DFT results

* orthorhombic Ti2C (Pnma): DFT-r2SCAN volume 13.2 Å³/atom
* tetragonal Na2CdSiSe4 (I-42m): DFT-PBEsol volume 23.2 Å³/atom
* monoclinic Hf2CoSn (P2_1/m): DFT-r2SCAN volume 19.4 Å³/atom
* cubic Hg3PbTe4 (Pm-3m): PET-OMat-S (machine-learned potential) volume 30.9 Å³/atom
* AgBi2O3F (P21/m): DFT-HSE06 volume 17.0 Å³/atom
* monoclinic InGa3Se3S (Pm): PET-OMat-S+D3(BJ) (machine-learned potential) volume 24.9 Å³/atom
* monoclinic Au3Cu2 (C2/m): DFT-PBEsol volume 14.9 Å³/atom
* cubic V6CoPd (Pm-3): MACE-MPA-0 (machine-learned potential) volume 13.1 Å³/atom
* monoclinic RhBi2: DFT-PBEsol volume 24.2 Å³/atom [experiment: volume = 24.14 Å³/atom (diffraction)]
* Ni10Au2InCo3 (Pmmm): PET-OMat-S (machine-learned potential) volume 12.4 Å³/atom
* Mg2Ru2P (P4/mbm): DFT-r2SCAN volume 15.6 Å³/atom
* tetragonal ordered Ge0.2Si0.8 (I4_1/amd): MACE-MPA-0 (machine-learned potential) volume 20.9 Å³/atom
* tetragonal SrTe2 (I4/mcm): PET-MAD-S 1.6 (machine-learned potential) volume 35.0 Å³/atom
* CsVS3 (P-1): PET-OMat-S (machine-learned potential) volume 29.3 Å³/atom
* monoclinic ZnSbI (P2_1/m): PBEsol+D3 volume 32.6 Å³/atom
* monoclinic Pb4Cd3TeS2Se4 (Cm): DFT-PBEsol volume 26.3 Å³/atom